Simulation summary

r2SCAN+rVV10 predicts that Th2Pd2S (space group I4/mmm) has a volume of 21.9 Å3/atom.
GGA-PBEsol gives CaYRh4 (space group F-43m, #216) a logarithmically averaged phonon energy ħω_log of 15.5 meV, a London magnetic penetration depth of the defect-free crystal of 53 nm, a ξ0 (clean limit) of 957 nm and a twice the first moment of the Eliashberg function α²F(ω) of 120 meV².
r2SCAN+rVV10 gives TlHg5Cl11 (space group C2/m, #12) a net magnetization of 0.00 μ_B/atom.
PET-OMAD, anharmonic (SCPH) (on a structure that the potential relaxed and DFT didn't) predicts that CsBaP (space group P4/nmm, #129) (temperature: 300) has a lowest static mode wavenumber in the superlattice at 300 K from SCPH using a machine-learned force field of -4 cm^-1, a SCPH static frequency of the lowest cell-doubling phonon at 300 K with an MLIP of -4 cm^-1, a static frequency of the lowest-lying zone-centre optic mode, provided it is polar, at 300 K by SCPH with a machine-learning interatomic potential of 25 cm^-1, an anharmonicity metric σA (MLFF-based SCPH, T = 300 K) of 0.30 and a MLIP-based SCPH lattice vibrational free energy at 300 K of -80.9 meV per atom.
r2SCAN+rVV10 predicts that ScIrGe (space group Pnma, #62) has a highest nuclear quadrupole resonance frequency of ⁴⁵Sc of 2.32 MHz.
r²SCAN predicts that Ca2BiVO6 (space group Cmc2_1, #36) has a net magnetization of 0.00 μ_B/atom.
r2SCAN+rVV10 gives CuSe (space group F-43m, #216) a volume of 19.9 Å3/atom. When CuSe (P63/mmc) is measured, the volume is 19.31 Å³/atom (diffraction).
r²SCAN gives Li2CaZrSe4 (space group C2, #5) a mass density of 4.25 g/cm^3, an energy relative to competing phases of 41 meV per atom and a crystal binding energy relative to isolated atoms of 4.33 eV per atom.
r²SCAN gives ABW-type RbAlSiO4 a formation enthalpy of -3.02 eV per atom.
r2SCAN+rVV10 predicts that NaMn2AuAs2 (space group I4mm, #107) has a formation enthalpy of -0.42 eV per atom.
r²SCAN gives B2 YIr (space group Pm-3m) a mass density of 11.70 g/cm^3, an energy relative to competing phases of -5 meV per atom and a DOS at EF of 0.24 per eV per atom.
HSE predicts that Cs6O2Te (space group P31m, #157) has a calculated smallest valence-to-conduction band separation at the same k-point of 2.53 eV.